DFT results

1. Cs<sub>2</sub>OP<sub>2</sub>S<sub>5</sub> in Imm2: DFT (PBEsol) Voigt–Reuss–Hill shear modulus 5.04 GPa, Young's modulus E in the Hill approximation 12.78 GPa, Γ-point frequency of the computational cell's topmost phonon branch 751.3 cm⁻¹, formation energy referenced to the Immm phases of CsPS<sub>3</sub> and CsPO<sub>3</sub> -2.896 meV atom⁻¹, Hill-averaged Poisson ratio 0.268, polycrystalline P-wave velocity 2.367 km s⁻¹
2. As<sub>2</sub>BaMgSr in Cmc2<sub>1</sub>: DFT (PBEsol) (remark: doubtful) average electronic part of the relative permittivity 9.299, average lattice thermal conductivity at 300 K 2.298 W m⁻¹ K⁻¹, average κ<sub>L</sub> at 300 K (isotopically pure) 2.311 W m⁻¹ K⁻¹, mean long-wavelength refractive index 3.049
3. antifluorite dimagnesium germanide in Fm-3m: DFT-LDA mean atomic volume 20.9 Å³ per atom
4. dimagnesium silicide in Fm-3m, -2% biaxial strain in the (111) plane: AM05 mean atomic volume 20.5 Å³ per atom [observed: unstrained Mg2Si (Fm-3m): volume 21.22 Å³/atom (diffraction)]
5. CdSSeZn in P-4m2: DFT (PBEsol) wavenumber of the lowest-lying optical phonon at the Brillouin zone centre (negative if imaginary) 42.32 cm⁻¹
6. AgNiP in F-43m: OFR2 heat of formation 0.07 eV per atom
7. BiZr<sub>2</sub> in I4/mmm: r2SCAN+rVV10 (remark: doubtful: it includes the strain energy of another functional's geometry) heat of formation -0.44 eV per atom
8. Rh<sub>5</sub>Ti<sub>3</sub> in P4/mmm: r2SCAN meta-GGA theoretical band gap 0.00 eV
9. B<sub>6</sub>Ta<sub>2</sub>Ti in P6/mmm: HSE06 hybrid DFT (remark: doubtful: it includes the strain energy of another functional's geometry) heat of formation -0.90 eV per atom
10. N<sub>2</sub>OTi<sub>2</sub> in I4/mmm: DFT-LDA (remark: doubtful) m<sub>h</sub>* (harmonic average over directions) 0.500 m_0
11. KTlIn2Cl4 in P2/m: r2SCAN meta-GGA (remark: without LO-TO splitting) highest optical phonon frequency at Γ 152 cm⁻¹
12. CdO<sub>6</sub>PtSn<sub>2</sub> in Cmmm, at 6 GPa: DFT (PBEsol) theoretical band gap 0.00 eV
13. ScTiMn4 in F-43m: HSE06 hybrid DFT (remark: doubtful) density of states N(E) averaged over approximately E<sub>F</sub> ± 0.2 eV 0.234 states/eV per atom, spin polarization near E<sub>F</sub> -2.18 %, largest atomic spin magnetic moment 1.727 Bohr magnetons
14. AgSbS in Pmn21, on the lattice of CuSbS: DFT (PBEsol) (remark: without LO-TO splitting) highest optical phonon frequency at Γ 360 cm⁻¹
15. AsBe<sub>4</sub>Na<sub>4</sub>P<sub>3</sub> in I4mm: DFT (PBEsol) polycrystalline P-wave velocity 6.230 km s⁻¹, transverse sound velocity v<sub>t</sub> of the polycrystalline aggregate 3.768 km s⁻¹, Debye characteristic temperature from elastic data 492.8 K
16. Hf<sub>2</sub>PtSnTe<sub>8</sub> in P3m1: DFT-LDA density of states N(E) averaged over approximately E<sub>F</sub> ± 0.4 eV 0.344 states/eV per atom